First-principles data

rocksalt RbBr (Fm-3m), at 1 GPa | HSE06@PBE | calculated lowest direct band-gap energy E_dir 5.536 eV; vs expt.: RbBr (rocksalt, Fm-3m) at ambient pressure: band gap 7.4 eV
GeSi2N4 (Pm), at 6 GPa | GLLB-SC | calculated band gap 6.09 eV
SnGeSi6 (P-42m), +1.5% uniaxial strain along [110] | PET-OMat-S (machine-learned potential) | mean atomic volume 22.6 Å3/atom
La3Ni4Si4 (Immm), +1% biaxial strain in the (001) plane, other dimensions held | GGA-PBEsol | average DOS within approximately ±0.4 eV of the Fermi level 0.801 states/eV per atom | strain energy per atom 2.403 meV per atom | average of the two in-plane principal stresses (tension taken as positive) 2.323 GPa
Ti8CN3 (C222), +3% biaxial strain in the (001) plane | GGA-PBEsol | cell length a 6.018 Å | length of lattice vector b 9.060 Å | lattice parameter c 5.715 Å | ρ 4.658 g/cm³ | average nearest-neighbor distance ⟨dNN⟩ 2.073 Å | shortest C–neighbor distance in the first coordination shell 2.088 Å
FeCo5 (Cm) | GGA-PBEsol | shortest Fe–neighbor distance in the first coordination shell 2.438 Å | longest Fe bond length in the first coordination shell 2.488 Å
NbS2, sheet, on the lattice of MoS2 | HSE | calculated band gap 0.00 eV
CdMgZn2Se4 (P-42m), +0.8% biaxial strain in the (110) plane | SCAN | CBM effective mass 0.13 m_e
Rb2Pd3Se4 (Fddd), +0.75% biaxial strain in the (001) plane | GGA-PBEsol | mean atomic volume 26.5 Å3/atom
AlBN2 (P-6m2), at 0.5 GPa | MS2 (remark: doubtful) | orientationally averaged effective hole mass (harmonic average) 1.845 m_e
Cs2HgTe (Fm-3m) | PBE+D3(BJ) | mean atomic volume 43.9 Å3/atom
BaNCTeCl (P21/m), +2.4% biaxial strain in the (100) plane, other dimensions held | GGA-PBE | CBM effective mass 1.79 m_e
Cu2NiSnS4 (I-4), -0.75% biaxial strain in the (001) plane | GGA-PBEsol | (001) out-of-plane strain 1.051 %
Sn2SSe3 (P3m1), -1% biaxial strain in the (0001) plane | PBE+D3(BJ) | (0001) out-of-plane strain 1.013 %
Sr2MgReO6 (Fm-3m), at 20 GPa | BLYP | average DOS within approximately ±0.2 eV of the Fermi level 0.415 states/eV per atom
Ta2O5 (Cmmm), +1.6% biaxial strain in the (001) plane | LDA | calculated lowest direct band-gap energy E_dir 2.667 eV; vs expt.: unstrained Ta2O5 (Amm2): band gap 4.0 eV (powder, diffuse reflectance)
KLaZrTiO6 (I-4), +1.5% biaxial strain in the (001) plane | r²SCAN | strain energy per atom 5.177 meV per atom | average of the two in-plane principal stresses (tension taken as positive) 4.484 GPa
YScO3 (P63/mmc), +3% biaxial strain in the (0001) plane | GGA-PBE | calculated lowest direct band-gap energy E_dir 3.187 eV
β-Ge3N4, +0.5% biaxial strain in the (0001) plane | PET-OMAD-S (machine-learned potential) | mean atomic volume 12.5 Å3/atom
Sc (Im-3m) | SCAN (remark: doubtful: it includes the strain energy of another functional's geometry) | structural energy difference ΔE relative to the hcp phase 91.26 meV per atom
C15 YIr2 (Fd-3m), -1% biaxial strain in the (001) plane | vdW-DF | average DOS within approximately ±0.2 eV of the Fermi level 0.557 states/eV per atom
Ga2SeS (P-6m2), -1% uniaxial strain along [1-100] | PET-OMAD-S+D3(BJ) (machine-learned potential) | strain energy per atom 0.687 meV per atom | axial stress under uniaxial loading (tensile positive) -1.041 GPa
Ti3Al5 (Pmmm), +3% biaxial strain in the (001) plane | rSCAN | average DOS within approximately ±0.2 eV of the Fermi level 0.548 states/eV per atom
Co2PF (R-3m), at 2 GPa | LDA | average DOS within approximately ±0.2 eV of the Fermi level 0.680 states/eV per atom | ⟨vF⟩ 2.739 10⁵ m/s
Ti4Ge3C (P-43m) | PET-MAD-S 1.6 (machine-learned potential) | elastic stiffness coefficient c11 75.21 GPa | elastic stiffness coefficient c12 81.37 GPa | elastic stiffness coefficient c44 -97.52 GPa
CuAu-ordered AlInAs2, -0.8% uniaxial strain along [110] | PBEsol+D3 | orientationally averaged effective hole mass (harmonic average) 0.123 m_e | strain energy per atom 0.297 meV per atom | axial stress under uniaxial loading (tensile positive) -0.454 GPa
CuFeV2O7 (C2), +0.8% biaxial strain in the (010) plane | GGA-PBEsol | longest Fe bond length in the first coordination shell 2.044 Å | (010) out-of-plane strain -0.993 %
bct Sn (I4/mmm), -3.6% uniaxial strain along [100], other dimensions held | AM05 | average DOS within approximately ±0.2 eV of the Fermi level 0.521 states/eV per atom | ⟨vF⟩ 15.67 10⁵ m/s | axial stress under uniaxial loading (tensile positive) -2.691 GPa
Fe (Fm-3m) | MACE-MPA-0 (machine-learned potential) | arithmetic mean of the Voigt and Reuss shear moduli 75.62 GPa | polycrystalline Young's modulus (Hill) 162.4 GPa | elastic stiffness coefficient c11 113.9 GPa | elastic stiffness coefficient c12 38.37 GPa | elastic stiffness coefficient c44 120.0 GPa | Hill-averaged Poisson ratio 0.074; vs expt.: Fe (Im-3m): shear modulus 80 GPa (average value for common material), Poisson's ratio 0.293 (293 K); Fe (bcc, Im-3m): Young's modulus 211.4 GPa
orthorhombic NiGe (Pnma), +1% biaxial strain in the (001) plane | GGA-PBE | cell length a 5.455 Å | length of lattice vector b 3.513 Å | lattice parameter c 5.791 Å | ρ 7.859 g/cm³ | average nearest-neighbor distance ⟨dNN⟩ 2.362 Å | shortest Ni–neighbor distance in the first coordination shell 2.362 Å; vs expt.: NiGe (Pnma): a = 5.381, b = 3.428, c = 5.811 Å (diffraction, on the paper's own axes)
Hf2Se3Te, 2D form, +2.4% biaxial strain in its plane | GGA-PBEsol (remark: doubtful: the gap is so narrow that the bands may be crossed or inverted) | calculated band gap 0.12 eV
Mg2SiSe6S, 2D form, +0.75% biaxial strain in its plane | GGA-PBE (remark: doubtful: the cells may differ in a second way, such as a distortion that only some of them made, so their differences needn't come from the stated change) | E_vac − E_VBM 6.00 eV